First-principles data

Within DFT-LDA, Ti2GeO6 (space group P42/mnm) is found to have a computed lowest direct band-gap energy E_dir of 1.236 eV.
Experimentally, ScVO4 (I41/amd) has an optical gap of 3.49 eV (77 K, lowest band of the luminescence excitation spectrum). zircon scandium vanadate was studied in r2SCAN+D3(BJ)-ATM, where its computed lowest direct band-gap energy E_dir equals 3.090 eV.
Within HSE06 hybrid DFT, the Pb4SSe4Sn(100) surface (space group I4/m, No. 87) (slab thickness = 9.5 Å) is found to have a computed lowest direct band-gap energy E_dir of 1.384 eV.
A 2D slab of P2S6Ti (space group R3, No. 146) (1L) was studied in rVV10, where its computed lowest direct band-gap energy E_dir equals 1.396 eV.
Within HISS+SOC, the PRbZn(11-20) surface (space group P-6m2, No. 187) (slab thickness = 8.1 Å) is found to have a computed lowest direct band-gap energy E_dir of 2.119 eV.
the Ag2MgS4Si(100) surface (space group I-42m, No. 121) (slab thickness = 5.5 Å) was studied in HSE06 hybrid DFT, where its computed lowest direct band-gap energy E_dir equals 3.459 eV.
HfPtSe6Sn (space group R3, No. 146) was studied in r2SCAN+D3(BJ), where its computed lowest direct band-gap energy E_dir equals 1.388 eV.
wurtsalt N2ZnZr was studied in HISS, where its computed lowest direct band-gap energy E_dir equals 4.619 eV.
Within HSE06+D3, a 2D slab of diphosphorus trisulfide (space group Pmn2_1, No. 31) (1L) is found to have a computed lowest direct band-gap energy E_dir of 3.723 eV.
In4AlP2Sb3 (space group Imm2) was studied in HSE06 hybrid DFT, where its computed lowest direct band-gap energy E_dir equals 0.632 eV.
Within HISS, CoSeBr (space group C2/m) is found to have a computed lowest direct band-gap energy E_dir of 2.359 eV.
Within HSE06 hybrid DFT, the strontium hexafluorogermanate(001) surface (space group Fm-3m, No. 225) (slab thickness = 12.6 Å) is found to have a computed lowest direct band-gap energy E_dir of 8.171 eV.
A 2D slab of At2Cd (space group P-3m1, No. 164) (thickness of 2 layers) was studied in HLE16, where its computed lowest direct band-gap energy E_dir equals 2.693 eV.
the Ac2CsF7(100) surface (space group Cmmm, No. 65) (slab thickness = 11.6 Å) was studied in HSE06 hybrid DFT, where its computed lowest direct band-gap energy E_dir equals 7.448 eV.
Within DFT (PBEsol), the HgSSeZn(11-20) surface (space group R3m, No. 160) (slab thickness = 6.0 Å) is found to have a computed lowest direct band-gap energy E_dir of 1.377 eV.
Within HSE06 hybrid DFT, the (100) surface of RbLi2F3 (space group I4/mmm) (7.7 Å film) is found to have a computed lowest direct band-gap energy E_dir of 7.559 eV.